OFR2 run on Ta₅Sc [P6̄2m] finished: energy of formation = 0.30 eV/atom
DFT-HSE06 run on Cu₂Ag [P6₃/mmc] finished: lowest optical phonon at the zone centre (negative if imaginary) = 44.67 cm⁻¹
PET-MAD-S 1.6 (machine-learned potential) run on MoP₂ [Fd3̄m] finished: bulk modulus = 46 GPa; vs measured: MoP2 (Cmc21): bulk modulus 238 GPa (equation-of-state fit to compression data)
PET-OMAD-S (machine-learned potential) run on Ag₂CaSe₂ [P3̄m1] finished: energy of formation = -0.83 eV/atom
SevenNet-0 (machine-learned potential) run on PbSbO₂F [P2₁/m] finished: energy of formation = -1.63 eV/atom
DFT-PBEsol run on ordered Al₁.₅Ga₀.₅O₃ [Pc], +2% uniaxial strain along [010], other dimensions held finished: energy relative to the unstrained cell = 4.571 meV/atom, uniaxial stress, positive in tension = 8.244 GPa
HISS run on FeMn₅ [P6̄2m], +2.25% shear strain between [11-20] and [1-100] finished: density of states within about 0.2 eV of the Fermi level = 0.506 states/eV per atom, energy relative to the unstrained cell = -83.56 meV/atom, shear stress = -13.75 GPa
r²SCAN+D3(BJ) run on W2Ta2S7Se [P3m1] finished: density of states within about 0.4 eV of the Fermi level = 0.327 states/eV per atom
DFT-PBEsol run on cubic perovskite BaSiO₃ finished: shear modulus (Hill average) = 135.6 GPa, Young's modulus (Hill average) = 332.1 GPa, elastic constant C11 = 289.3 GPa, elastic constant C12 = 156.4 GPa, elastic constant C44 = 217.8 GPa
HSE06+D3(BJ) run on ordered InI₀.₅Br₀.₅ [P1̄] (remark: doubtful: it relaxed to a cell whose proportions differ from the given one's by over 8%) finished: energy of formation = -0.67 eV/atom
DFT-PBEsol run on Cd6S5Se [P3m1] finished: elastic Debye temperature = 211.7 K
PET-MAD-S 1.6 (machine-learned potential) run on AlInPAs [Pmm2], +1.5% uniaxial strain along [001] (remark: without LO-TO splitting) finished: top optical phonon = 417 cm-1
BLYP run on Mg2CoSn [P63/mmc] (remark: doubtful: it includes the strain energy of another functional's geometry) finished: energy of formation = -0.08 eV/atom
DFT-PBEsol run on Sr2SiO4 [I4/mmm] finished: elastic Debye temperature = 579.1 K
PET-MAD-S 1.6 (machine-learned potential) run on HgPb₃STe₃ [R3m] finished: lowest optical phonon at the zone centre (negative if imaginary) = 30.86 cm⁻¹
PET-MAD-S 1.6 (machine-learned potential) run on SnSi₅C₆ [P31m] finished: lowest optical phonon at the zone centre (negative if imaginary) = 194.4 cm⁻¹, mean lattice thermal conductivity at 300 K = 128.1 W/(m K), lattice thermal conductivity across the c axis at 300 K = 126.3 W/(m K), lattice thermal conductivity along the c axis at 300 K = 131.8 W/(m K), mean lattice thermal conductivity at 300 K with a single isotope of each element = 147.9 W/(m K)